{"compound": "Hf2SnSb3", "space_group": "P-4m2", "method": "DFT-r2SCAN", "a-axis length [Å]": 4.060, "unit-cell edge length c [Å]": 8.662}
{"compound": "cotunnite HfO2", "space_group": "Pnma", "system": "Ru substituting for Hf, 1 in 8", "method": "DFT-HSE06", "a-axis length [Å]": 5.644, "b-axis length [Å]": 3.309, "unit-cell edge length c [Å]": 6.400, "average distance from the dopant site to its 9 nearest neighbors [Å]": 2.326, "volume change per atom [%]": 0.571}
{"compound": "hexagonal Hf4AuGaN2", "space_group": "P-6m2", "system": "Al replacing Ga, substitution level 1/4", "method": "DFT-r2SCAN", "a-axis length [Å]": 3.229, "unit-cell edge length c [Å]": 13.88, "average distance from the dopant site to its 12 nearest neighbors [Å]": 3.063, "volume change per atom [%]": 0.197}
{"compound": "Bi3InSb2Te9", "system": "Sn substituting for Sb (site 2 of 2) in a sheet, 1 in 4", "method": "DFT-PBEsol", "a-axis length [Å]": 4.295, "b-axis length [Å]": 11.28, "thickness d from the bottommost to the topmost atom [Å]": 7.483, "average distance from the dopant site to its 6 nearest neighbors [Å]": 3.060, "ΔA_atom/A_atom [%]": -0.418}
{"compound": "tetragonal SrAuZnSi2", "space_group": "I-4m2", "method": "DFT-r2SCAN", "a-axis length [Å]": 4.314, "unit-cell edge length c [Å]": 10.35}
{"compound": "trigonal LaAl2C2", "space_group": "P-3m1", "method": "DFT-r2SCAN", "a-axis length [Å]": 3.497, "unit-cell edge length c [Å]": 6.598, "volumetric mass density [g/cm3]": 5.153, "⟨dNN⟩ [Å]": 2.223, "minimum distance between any two atoms [Å]": 2.067}
{"compound": "beta-PbO", "space_group": "Pbcm", "method": "r²SCAN+rVV10", "a-axis length [Å]": 5.922, "b-axis length [Å]": 5.503, "unit-cell edge length c [Å]": 4.721, "volumetric mass density [g/cm3]": 9.636, "⟨dNN⟩ [Å]": 2.233, "mean separation ⟨d⟩ between lead and its 4 closest neighbors [Å]": 2.359, "measured": "a = 5.891, b = 5.489, c = 4.775 Å (diffraction, on the paper's own axes), density 9.6 g/cm³ (β, orthorhombic (massicot))"}
{"compound": "orthorhombic TiMnO4", "space_group": "Cccm", "method": "DFT-r2SCAN", "a-axis length [Å]": 5.386, "b-axis length [Å]": 8.627, "unit-cell edge length c [Å]": 5.600}
{"compound": "cubic RuFeAl2", "space_group": "Fm-3m", "system": "Ge replacing Al, substitution level 1/16", "method": "DFT-r2SCAN", "remark": "doubtful: the cells may differ in a second way, such as a distortion that only some of them made, so their differences needn't come from the stated change", "a-axis length [Å]": 5.893, "average distance from the dopant site to its 8 nearest neighbors [Å]": 2.494, "volume change per atom [%]": 1.140}
{"compound": "RbGdO2", "space_group": "R-3m", "system": "S substituting for O, 1 in 14", "method": "DFT-PBEsol", "a-axis length [Å]": 3.556, "unit-cell edge length c [Å]": 19.70, "average distance from the dopant site to its 3 nearest neighbors [Å]": 2.733, "volume change per atom [%]": 3.981}
{"compound": "D03-ordered triiron aluminide", "system": "Ag replacing Fe (next to 8 Fe), substitution level 1/24", "method": "DFT-r2SCAN", "a-axis length [Å]": 5.821, "average distance from the dopant site to its 8 nearest neighbors [Å]": 2.568, "volume change per atom [%]": 1.839}
{"compound": "tetragonal Ti2Co3Al3", "space_group": "P4mm", "system": "Si replacing Al (12-fold site), substitution level 1/12", "method": "DFT-r2SCAN", "a-axis length [Å]": 3.760, "unit-cell edge length c [Å]": 7.378, "average distance from the dopant site to its 12 nearest neighbors [Å]": 2.723, "volume change per atom [%]": -0.678}
{"compound": "trigonal HfSn4S2Se8", "space_group": "P3m1", "system": "P replacing S (site 2 of 2), 25% P-doped", "method": "r²SCAN+D3(BJ)", "remark": "doubtful: the cells may differ in a second way, such as a distortion that only some of them made, so their differences needn't come from the stated change", "a-axis length [Å]": 3.805, "unit-cell edge length c [Å]": 30.18, "average distance from the dopant site to its 3 nearest neighbors [Å]": 2.499, "volume change per atom [%]": -0.628}
{"compound": "hexagonal LaRh3Ga2", "space_group": "P6/mmm", "system": "Hg replacing Ga, 5.56% Hg-doped", "method": "DFT-r2SCAN", "a-axis length [Å]": 5.636, "unit-cell edge length c [Å]": 3.844, "average distance from the dopant site to its 6 nearest neighbors [Å]": 2.660, "volume change per atom [%]": 0.797}
{"compound": "tetragonal Ti2Ag", "space_group": "I4/mmm", "system": "Sb replacing Ti, substitution level 1/18", "method": "DFT-r2SCAN", "a-axis length [Å]": 2.918, "unit-cell edge length c [Å]": 12.15, "average distance from the dopant site to its 12 nearest neighbors [Å]": 2.925, "volume change per atom [%]": 0.916}
{"compound": "Ga6AlSb7", "space_group": "R3", "method": "DFT-r2SCAN", "a-axis length [Å]": 11.49, "unit-cell edge length c [Å]": 10.63}
{"compound": "tetragonal Ta2Ir2Au", "space_group": "P4/mbm", "system": "Ti replacing Ta, 8.33% Ti-doped", "method": "DFT-r2SCAN", "a-axis length [Å]": 7.579, "unit-cell edge length c [Å]": 2.928, "average distance from the dopant site to its 12 nearest neighbors [Å]": 2.876, "volume change per atom [%]": -0.441}
{"compound": "GaAlSeS", "space_group": "P3m1", "method": "HSE06+D3", "a-axis length [Å]": 3.668, "unit-cell edge length c [Å]": 8.115, "volumetric mass density [g/cm3]": 3.648, "⟨dNN⟩ [Å]": 2.384, "average layer-to-layer distance [Å]": 8.115}
{"compound": "monoclinic Ba2HfSe4", "space_group": "P21/m", "system": "Zr replacing Hf, substitution level 1/4", "method": "DFT-r2SCAN", "a-axis length [Å]": 7.474, "b-axis length [Å]": 7.300, "unit-cell edge length c [Å]": 9.192, "average distance from the dopant site to its 4 nearest neighbors [Å]": 2.513, "volume change per atom [%]": 0.192}
{"compound": "chalcopyrite cadmium silicon phosphide", "system": "Cu replacing Cd, substitution level 1/8", "method": "DFT-r2SCAN", "a-axis length [Å]": 5.657, "unit-cell edge length c [Å]": 10.40, "average distance from the dopant site to its 4 nearest neighbors [Å]": 2.364, "volume change per atom [%]": -2.067}
{"compound": "trigonal Cd4Zn4Se7Te", "space_group": "P3m1", "system": "Sb replacing Se (site 7 of 7), 14.3% Sb-doped", "method": "DFT-r2SCAN", "a-axis length [Å]": 4.188, "unit-cell edge length c [Å]": 28.48, "average distance from the dopant site to its 4 nearest neighbors [Å]": 2.701, "volume change per atom [%]": 2.156}
{"compound": "SiN2", "space_group": "Pa-3", "system": "Nb substituting for Si, 1 in 16", "method": "DFT-r2SCAN", "a-axis length [Å]": 4.485, "average distance from the dopant site to its 6 nearest neighbors [Å]": 2.080, "volume change per atom [%]": 3.065}
{"compound": "SrIrZn2", "space_group": "R3m", "system": "La substituting for Sr, 1 in 8", "method": "DFT-r2SCAN", "a-axis length [Å]": 4.359, "unit-cell edge length c [Å]": 15.99, "average distance from the dopant site to its 11 nearest neighbors [Å]": 3.286, "volume change per atom [%]": -0.713}
{"compound": "tetragonal MgLa9Sn2", "space_group": "P4/mmm", "method": "DFT-r2SCAN", "a-axis length [Å]": 5.081, "unit-cell edge length c [Å]": 15.14}
{"compound": "monoclinic Fe6PtNi2", "space_group": "C2/m", "method": "DFT-PBEsol", "a-axis length [Å]": 11.16, "b-axis length [Å]": 3.561, "unit-cell edge length c [Å]": 5.575}
{"compound": "stibnite antimony sulfide", "space_group": "Pnma", "method": "r²SCAN+rVV10", "a-axis length [Å]": 11.47, "b-axis length [Å]": 3.840, "unit-cell edge length c [Å]": 11.21, "measured": "a = 11.299, b = 3.828, c = 11.214 Å (173 K, diffraction, on the paper's own axes)"}
{"compound": "trigonal AlGeO3", "space_group": "P-31m", "method": "DFT-r2SCAN", "a-axis length [Å]": 4.821, "unit-cell edge length c [Å]": 5.785, "volumetric mass density [g/cm3]": 4.209, "⟨dNN⟩ [Å]": 1.805, "minimum distance between any two atoms [Å]": 1.783}
{"compound": "rhombohedral Li3TaSSe3", "space_group": "R3m", "system": "Cl replacing Se, substitution level 1/12", "method": "DFT-HSE06", "a-axis length [Å]": 8.645, "unit-cell edge length c [Å]": 11.27, "average distance from the dopant site to its 4 nearest neighbors [Å]": 2.765, "volume change per atom [%]": 0.542}
{"compound": "PdTe2", "space_group": "P-3m1", "system": "Ni substituting for Pd, 1 in 9", "method": "DFT-r2SCAN", "a-axis length [Å]": 4.049, "unit-cell edge length c [Å]": 5.237, "average distance from the dopant site to its 6 nearest neighbors [Å]": 2.608, "volume change per atom [%]": -0.695}
{"compound": "monoclinic CsLiPbSe2", "space_group": "C2/m", "method": "DFT-HSE06", "a-axis length [Å]": 15.94, "b-axis length [Å]": 4.496, "unit-cell edge length c [Å]": 9.947, "volumetric mass density [g/cm3]": 4.706, "⟨dNN⟩ [Å]": 2.835, "conventional unit-cell parameter β [degrees]": 91.80}
{"compound": "BaMnCO3F2", "space_group": "P63/m", "system": "H substituting for O, 1 in 18", "method": "DFT-HSE06", "a-axis length [Å]": 4.901, "unit-cell edge length c [Å]": 10.19, "average distance from the dopant atom to the nearest neighboring atom [Å]": 1.080, "volume change per atom [%]": -0.089}
{"compound": "Pd3Te2", "space_group": "R32", "method": "DFT-r2SCAN", "a-axis length [Å]": 6.796, "unit-cell edge length c [Å]": 8.067}